With revPBE, we obtain for a Pt substitutional in cubic nickel in No. 225 (substituted fraction x = 1/27) (remark: doubtful: it includes the strain energy of another functional's geometry) a substitution energy of -0.2 eV. With r2SCAN, we obtain for tetragonal ordered RuGe0.5Si0.5 in No. 123 (remark: doubtful: it includes the strain energy of another functional's geometry) an E_form of -0.4 eV atom⁻¹. Calculations on CoNiSi4 in P4/mmm with revPBE (remark: doubtful: it includes the strain energy of another functional's geometry) yield an E_form of -0.3 eV atom⁻¹. Calculations on trigonal GeSiCSn in No. 156 with PET-OMat-S (machine-learned potential) yield an E_form of 0.4 eV atom⁻¹. Calculations on tetragonal FeNi in No. 129 with LDA yield a net magnetization of 1.5 μ_B/atom. When FeNi (alloy, Fm-3m) is measured, the saturation moment per atom is 1.64 μB (magnetic induction). Calculations on the (111) surface of Cu2O in Pn-3m (12.5 Å film) with rigid-ion Morse (force field) yield a surface energy of 0.7 J/m^2. Calculations on trigonal WSiC2(11-20) in No. 156 (6.2 Å thin film) with PBEsol (remark: doubtful: it includes the strain energy of another functional's geometry) yield a surface energy of 2.2 J/m^2. With HSE06@PBE, we obtain for orthorhombic Al3PSb2(100) in No. 44 (4.2 Å thin film) a conduction band minimum below the vacuum level of 3.5 eV. With PBEsol, we obtain for orthorhombic Al2KRbH8 in No. 65 a cell volume per atom of 12 Å^3/atom. Calculations on monoclinic magnesium metagermanate in No. 8 with BLYP+D3(BJ) (remark: doubtful: it includes the strain energy of another functional's geometry) yield an E_form of -2.0 eV atom⁻¹. Measurements on MgGeO3 (phase not stated) find a formation enthalpy of -1208.3 kJ/mol (298 K). With r2SCAN+D3(BJ), we obtain for an ultrathin sheet of 1T-tantalum disulfide (thickness of 4 layers) a mean nearest-neighbour (NN) spacing of 2.466 angstrom, a thickness excluding van der Waals radii of 20.81 angstrom and a mean layer spacing of 5.923 angstrom. With PBE, we obtain for cubic boron nitride(110) in No. 216 (6.4 Å thin film) (remark: doubtful: it includes the strain energy of another functional's geometry) a surface energy of 3.1 J/m^2.